DFT results

NaLi2F3 [Cmc21] was studied in r2SCAN meta-GGA, where its electronic permittivity by r2SCAN equals 1.78.
CrO2 [I41/amd, #141] was studied in r²SCAN+U, where its formation energy equals -1.99 eV/atom. Experimentally, CrO2 (P42/mnm) has a formation enthalpy of -599 kJ/mol (298 K, thermochemical tables).
Within r2SCAN meta-GGA, TlCu2I3 [Cmcm, #63] is found to have a volume of 32.7 Å³/atom.
Within r2SCAN meta-GGA, MnIr [I41/amd, #141] is found to have a formation energy of -0.44 eV/atom.
Within GGA-PBE, MnSe [Pm-3m] is found to have a net magnetic moment of 0.00 μB/atom.
Within r²SCAN+U, Ag3Co2F7 [P-1, #2] is found to have a largest atomic moment of 2.61 μB, a magnetisation of 0.00 T and a lead of parallel spins over the best other order of -11 meV per magnetic atom.
NaLi2WO3F3 [P21/m, #11] was studied in r²SCAN+rVV10, where its volume equals 11.4 Å³/atom.
Within r2SCAN meta-GGA, K3Au5In [Imma, #74] is found to have a net magnetic moment of 0.00 μB/atom.
CoO2 [Pa-3, #205] was studied in r²SCAN+U, where its largest atomic moment equals 0.44 μB, its magnetisation equals 0.49 T and its lead of parallel spins over the best other order equals 5 meV per magnetic atom.
Within r2SCAN meta-GGA, Rb8Fe2O7 [P21/c, #14] is found to have a net magnetic moment of 0.00 μB/atom.
LiCaBi [F-43m] was studied in r2SCAN meta-GGA, where its net magnetic moment equals 0.00 μB/atom.
NaSr3BiO6 [R-3c, #167] was studied in r2SCAN meta-GGA, where its net magnetic moment equals 0.00 μB/atom.
Within r²SCAN+U, Ca2SnVO6 [P21/c, #14] is found to have a net magnetic moment of 0.10 μB/atom.
Within r²SCAN+rVV10, Se18Br2 [C2, #5] is found to have a volume of 27.5 Å³/atom.
Within r2SCAN meta-GGA, Sr2CrSbO6 [C2/m, #12] is found to have a net magnetic moment of 0.00 μB/atom.
RbCuF2 [Pa-3, #205] (nonmagnetic calculation) was studied in r2SCAN meta-GGA, where its volume equals 21.3 Å³/atom.